Calculated properties

r2SCAN+U predicts that Rb2MnBr5 in P4/mmm has a maximum on-site magnetic moment of 4.01 Bohr magnetons, a saturation magnetic polarisation Js of 0.00 T and a magnetic energy difference ΔE = E_other − EFM (lowest-energy other order) of -8 meV per magnetic atom.
r2SCAN meta-GGA gives MnAs2 in I2_12_12_1 a maximum on-site magnetic moment of 4.24 Bohr magnetons, a saturation magnetic polarisation Js of 0.00 T and a magnetic energy difference ΔE = E_other − EFM (lowest-energy other order) of -85 meV per magnetic atom.
r2SCAN+U predicts that BaFe3Ti4O12 in Im-3 has a maximum on-site magnetic moment of 3.45 Bohr magnetons, a saturation magnetic polarisation Js of 0.00 T and a magnetic energy difference ΔE = E_other − EFM (lowest-energy other order) of -2 meV per magnetic atom.
r2SCAN meta-GGA gives Li2Mn2GaTe5 in P21 a maximum on-site magnetic moment of 4.26 Bohr magnetons, a saturation magnetic polarisation Js of 0.34 T, a magnitude of the spin polarization at the Fermi level of 100 % and a magnetic energy difference ΔE = E_other − EFM (lowest-energy other order) of 13 meV per magnetic atom.
r2SCAN meta-GGA gives Ba8Fe3N8 in C2/m a maximum on-site magnetic moment of 2.59 Bohr magnetons, a saturation magnetic polarisation Js of 0.00 T, a magnitude of the spin polarization at the Fermi level of 0.0 % and a magnetic energy difference ΔE = E_other − EFM (lowest-energy other order) of -18 meV per magnetic atom.
DFT (PBE) gives MnCu2 in Fd-3m a maximum on-site magnetic moment of 3.81 Bohr magnetons, a saturation magnetic polarisation Js of 0.00 T, a magnitude of the spin polarization at the Fermi level of 0.0 % and a magnetic energy difference ΔE = E_other − EFM (lowest-energy other order) of -238 meV per magnetic atom.
r2SCAN+rVV10 predicts that CsRbCr2Br6 in Cc has a maximum on-site magnetic moment of 3.50 Bohr magnetons, a saturation magnetic polarisation Js of 0.00 T and a magnetic energy difference ΔE = E_other − EFM (lowest-energy other order) of -37 meV per magnetic atom.
r2SCAN+U gives Al2CrBO6 in P1 a maximum on-site magnetic moment of 2.30 Bohr magnetons, a saturation magnetic polarisation Js of 0.00 T and a magnetic energy difference ΔE = E_other − EFM (lowest-energy other order) of -62 meV per magnetic atom.
DFT (PBE) gives Fe2Ni2Pt in P4/m a maximum on-site magnetic moment of 2.83 Bohr magnetons, a saturation magnetic polarisation Js of 1.39 T, a magnitude of the spin polarization at the Fermi level of 52 % and a magnetic energy difference ΔE = E_other − EFM (lowest-energy other order) of 43 meV per magnetic atom.
r2SCAN+U predicts that Cu4Co5O9 in P1 (remark: the magnetic order is undecided) has a maximum on-site magnetic moment of 0.85 Bohr magnetons.
r2SCAN meta-GGA predicts that Ti4Nb9 in I4/m (remark: the magnetic order is undecided) has a maximum on-site magnetic moment of 0.43 Bohr magnetons, a saturation magnetic polarisation Js of 0.13 T, a magnitude of the spin polarization at the Fermi level of 9 % and a magnetic energy difference ΔE = E_other − EFM (lowest-energy other order) of -0.2 meV per magnetic atom.
r2SCAN meta-GGA predicts that LaMnZn in P4/nmm (remark: the magnetic order is undecided) has a maximum on-site magnetic moment of 3.93 Bohr magnetons, a saturation magnetic polarisation Js of 0.65 T, a magnitude of the spin polarization at the Fermi level of 23 % and a magnetic energy difference ΔE = E_other − EFM (lowest-energy other order) of 3 meV per magnetic atom.
r2SCAN+U gives Li7Co4O12 in C2 (remark: the magnetic order is undecided) a maximum on-site magnetic moment of 1.44 Bohr magnetons, a saturation magnetic polarisation Js of 0.18 T and a magnetic energy difference ΔE = E_other − EFM (lowest-energy other order) of -3 meV per magnetic atom.
DFT (PBE) predicts that RbGdTe4 in P4/nbm has a maximum on-site magnetic moment of 6.93 Bohr magnetons, a saturation magnetic polarisation Js of 0.00 T and a magnetic energy difference ΔE = E_other − EFM (lowest-energy other order) of -6 meV per magnetic atom.
r2SCAN+U+rVV10 gives Ca4FeO5 in R-3m (remark: the magnetic order is undecided) a maximum on-site magnetic moment of 3.56 Bohr magnetons, a saturation magnetic polarisation Js of 0.36 T and a magnetic energy difference ΔE = E_other − EFM (lowest-energy other order) of 0.0 meV per magnetic atom.
r2SCAN+U gives Rb7Fe2F11 in C2/c a maximum on-site magnetic moment of 3.45 Bohr magnetons, a saturation magnetic polarisation Js of 0.00 T and a magnetic energy difference ΔE = E_other − EFM (lowest-energy other order) of -54 meV per magnetic atom.
r2SCAN meta-GGA predicts that K2GdAlTe4 in I-42m has a maximum on-site magnetic moment of 7.05 Bohr magnetons, a saturation magnetic polarisation Js of 0.29 T and a magnetic energy difference ΔE = E_other − EFM (lowest-energy other order) of 0.0 meV per magnetic atom.
r2SCAN meta-GGA gives Ba3Gd2Co2O10 in P321 a maximum on-site magnetic moment of 6.80 Bohr magnetons, a saturation magnetic polarisation Js of 0.00 T and a magnetic energy difference ΔE = E_other − EFM (lowest-energy other order) of -347 meV per magnetic atom.
r2SCAN meta-GGA predicts that BaMn2Te3 in Cmcm has a maximum on-site magnetic moment of 4.51 Bohr magnetons, a saturation magnetic polarisation Js of 0.00 T and a magnetic energy difference ΔE = E_other − EFM (lowest-energy other order) of -111 meV per magnetic atom.
In experiments on NiFe2O4 (inverse spinel, Fd-3m), the ordered moment is 4.73 μB (for Fe, octahedral B site, neutron diffraction). In experiments on NiFe2O4 (spinel, Fd-3m), the saturation magnetisation is 0.34 T (298 K). r2SCAN+U gives inverse spinel nickel ferrite in P4_122 a maximum on-site magnetic moment of 3.94 Bohr magnetons, a saturation magnetic polarisation Js of 0.32 T and a magnetic energy difference ΔE = E_other − EFM (lowest-energy other order) of -208 meV per magnetic atom.
r2SCAN meta-GGA predicts that EuMg in Pm-3m has a maximum on-site magnetic moment of 7.05 Bohr magnetons, a saturation magnetic polarisation Js of 0.00 T, a magnitude of the spin polarization at the Fermi level of 0.0 % and a magnetic energy difference ΔE = E_other − EFM (lowest-energy other order) of -81 meV per magnetic atom.
r2SCAN meta-GGA gives V4FePd5 in P4/m a maximum on-site magnetic moment of 3.17 Bohr magnetons, a saturation magnetic polarisation Js of 0.00 T, a magnitude of the spin polarization at the Fermi level of 0.0 % and a magnetic energy difference ΔE = E_other − EFM (lowest-energy other order) of -137.2 meV per magnetic atom.
r2SCAN+U predicts that Co3Mn5O12 in R3 has a maximum on-site magnetic moment of 4.01 Bohr magnetons, a saturation magnetic polarisation Js of 0.47 T and a magnetic energy difference ΔE = E_other − EFM (lowest-energy other order) of -37 meV per magnetic atom.
r2SCAN+U gives Fe3VO6 in R3 a maximum on-site magnetic moment of 3.90 Bohr magnetons, a saturation magnetic polarisation Js of 0.34 T and a magnetic energy difference ΔE = E_other − EFM (lowest-energy other order) of -94.8 meV per magnetic atom.
r2SCAN+rVV10 gives Sr3Os2Tc2O12 in P-4m2 a maximum on-site magnetic moment of 1.28 Bohr magnetons and a saturation magnetic polarisation Js of 0.00 T.
r2SCAN meta-GGA predicts that U2RuC2 in I4/mmm has a maximum on-site magnetic moment of 0.88 Bohr magnetons, a saturation magnetic polarisation Js of 0.00 T and a magnitude of the spin polarization at the Fermi level of 0.0 %.
r2SCAN meta-GGA predicts that ZnMnS2 in P3m1 has a maximum on-site magnetic moment of 4.11 Bohr magnetons, a saturation magnetic polarisation Js of 0.00 T and a magnetic energy difference ΔE = E_other − EFM (lowest-energy other order) of -130 meV per magnetic atom.
r2SCAN meta-GGA gives Sr2FeSbO6 in C2/m a maximum on-site magnetic moment of 3.91 Bohr magnetons, a saturation magnetic polarisation Js of 0.00 T and a magnetic energy difference ΔE = E_other − EFM (lowest-energy other order) of -60 meV per magnetic atom.
When CsMnSb (P4/nmm) is measured, the ordered moment is 4.31 μB (powder, for Mn, 10 K, neutron diffraction). r2SCAN meta-GGA predicts that CsMnSb in P4/nmm has a maximum on-site magnetic moment of 4.31 Bohr magnetons, a saturation magnetic polarisation Js of 0.00 T and a magnetic energy difference ΔE = E_other − EFM (lowest-energy other order) of -224 meV per magnetic atom.
r2SCAN+U+rVV10 predicts that CsTiCl4 in Amm2 has a maximum on-site magnetic moment of 0.81 Bohr magnetons, a saturation magnetic polarisation Js of 0.00 T and a magnetic energy difference ΔE = E_other − EFM (lowest-energy other order) of -19 meV per magnetic atom.
r2SCAN+rVV10 predicts that Sc2C in P63mc has a maximum on-site magnetic moment of 0.06 Bohr magnetons, a saturation magnetic polarisation Js of 0.00 T, a magnitude of the spin polarization at the Fermi level of 30 % and a magnetic energy difference ΔE = E_other − EFM (lowest-energy other order) of 14 meV per magnetic atom.
r2SCAN+rVV10 predicts that TlCr3O8 in C2/m has a maximum on-site magnetic moment of 2.21 Bohr magnetons, a saturation magnetic polarisation Js of 0.00 T and a magnetic energy difference ΔE = E_other − EFM (lowest-energy other order) of -9 meV per magnetic atom.